Calculated properties

rhombohedral HgCd$_{3}$S$_{2}$Se$_{2}$ in R3m by DFT (PBEsol) (remark: doubtful: the gap is so narrow that the bands may be crossed or inverted) → calculated electronic band gap 0.05 eV
Cu2SiS3 in Cmc21, -2% uniaxial strain along [100] by hybrid DFT (HSE06) → calculated electronic band gap 2.43 eV [measured: unstrained Cu2SiS3 (Cc): band gap 2.56 eV (powder)]
trigonal SnZrHfSe$_{6}$ in P312, -1.5% biaxial strain in the (0001) plane, other dimensions held by B1WC → calculated electronic band gap 0.68 eV
rhombohedral Pb$_{7}$Se$_{5}$Te$_{2}$ in R$\bar{3}$m by r²SCAN+rVV10 → calculated electronic band gap 0.59 eV
AlB2-type hafnium diboride in P6/mmm, +2% uniaxial strain along [1-100] by hybrid DFT (HSE06) → calculated electronic band gap 0.00 eV [measured: unstrained HfB2 (P6/mmm): band gap 0 eV (a metal, no gap)]
M-yttrium tantalate by GW (G0W0 from HSE06) → calculated electronic band gap 6.34 eV [measured: band gap 5.0 eV (transmittance)]
triclinic In$_{3}$TlH$_{4}$Se$_{4}$ in P1, on the lattice of TlIn3H4S4 by HISS → calculated electronic band gap 2.77 eV
Cd2Zn3O5 in R3m by hybrid DFT (HSE06) → calculated electronic band gap 1.49 eV [measured: Cd0.4Zn0.6O (alloy, wurtzite, P63mc): optical gap 2.95 eV (direct, electrodeposited polycrystalline film, optical transmission)]
cubic AuNa$_{3}$O in Pm$\bar{3}$m, +3% biaxial strain in the (001) plane, other dimensions held by DFT (r2SCAN) → calculated electronic band gap 1.33 eV
TaRh in P4/mmm by SG4 → calculated electronic band gap 0.00 eV [measured: TaRh (phase not stated): band gap 0 eV (a metal, no gap)]
trigonal SnSeTe in P$\bar{3}$m1, on the lattice of PtSeTe by hybrid DFT (HSE06) → calculated electronic band gap 0.00 eV
KRb3Pd2H4 in Amm2, -1.6% uniaxial strain along [010] by DD-RSH-CAM → calculated electronic band gap 2.28 eV